Calculated properties

According to PBE, NiPd3Pt2Si3 (Amm2) has a volume per atom of 14 Å³/atom. According to r2SCAN+U, Li2Fe2O5 (C2/m) has a volume per atom of 10 Å³/atom. According to r²SCAN, Rb3Na2Os2O11 (P1) has a volume per atom of 17 Å³/atom. At the r2SCAN+U level, NiRhO3 (R-3) shows a volume per atom of 10 Å³/atom. According to r2SCAN+rVV10, CdZn2P2 (P-3m1) has a volume per atom of 18 Å³/atom. At the r²SCAN level, CsAgNpS3 (Cmcm) shows a volume per atom of 28 Å³/atom. As measured, CsAgNpS3 (Cmcm) has a volume of 26.86 Å³/atom (100 K, diffraction). At the r2SCAN+U level, KCoVO4·H2O (Pmn21) shows a volume per atom of 12 Å³/atom. At the r²SCAN level, Mn2RuPt9 (P-3m1) shows a volume per atom of 15 Å³/atom. According to PBE, bismuth oxyfluoride (R-3m) has a volume per atom of 16 Å³/atom. Experiment gives BiOF (P4/nmm) a volume of 14.66 Å³/atom (diffraction). At the r²SCAN level, K2NaLi(O2)2 (C2) shows a volume per atom of 14 Å³/atom. At the r2SCAN+rVV10 level, LiAgB2O4 (P21) shows a volume per atom of 10 Å³/atom. According to PBE, rhodium monotelluride (P63/mmc) has a volume per atom of 20 Å³/atom. When RhTe (P63/mmc) is measured, the volume is 19.51 Å³/atom (diffraction). At the r2SCAN+rVV10 level, MgScReO6 (P-1) shows a volume per atom of 13 Å³/atom. At the r2SCAN+rVV10 level, CuIn2Br3 (Cmcm) shows a volume per atom of 29 Å³/atom. At the r²SCAN level, Mn3Co6Sn2As (I4/mmm) shows a volume per atom of 13 Å³/atom. According to HSE06, double perovskite NaBa2IO6 has a volume per atom of 15 Å³/atom. At the r2SCANh level, Ti2ON2 (Ibca) shows a volume per atom of 10 Å³/atom. At the r²SCAN level, Rb2Mo4O13 (C2/m) shows a volume per atom of 15 Å³/atom. According to PBE, NaCdAs (Pnma) has a volume per atom of 23 Å³/atom. Experiment gives NaCdAs (Pnma) a volume of 22.71 Å³/atom (diffraction). According to r²SCAN, ScNi3Be2 (P6/mmm) has a volume per atom of 11 Å³/atom. At the r2SCAN+U level, CsCoO2 (P-1) shows a volume per atom of 19 Å³/atom. According to r²SCAN, KAgTe2 (P4/nmm) has a volume per atom of 32 Å³/atom. At the r²SCAN level, NaFeMoO5 (C2/c) shows a volume per atom of 13 Å³/atom. At the r2SCAN+U level, RbAgCrF6 (F-43m) shows a volume per atom of 17 Å³/atom. At the PBE level, GdSn3N5 (Cmcm) shows a volume per atom of 13 Å³/atom. At the r²SCAN level, LiNiSn (Cmcm) shows a volume per atom of 16 Å³/atom. According to r²SCAN, K2AgBi (Cmcm) has a volume per atom of 36 Å³/atom. As measured, K2AgBi (C2221) has a volume of 35.01 Å³/atom (diffraction). According to r2SCAN+rVV10, Rb2SrMgP2 (Ibam) has a volume per atom of 31 Å³/atom. According to PBE, FeCo2B (Pnma) has a volume per atom of 10 Å³/atom. According to r²SCAN, Ba2HfReO6 (Fm-3m) has a volume per atom of 14 Å³/atom. At the PBE level, TaPtGa (F-43m) shows a volume per atom of 19 Å³/atom. At the PBE level, inverse perovskite lithium barium fluoride shows a volume per atom of 13 Å³/atom.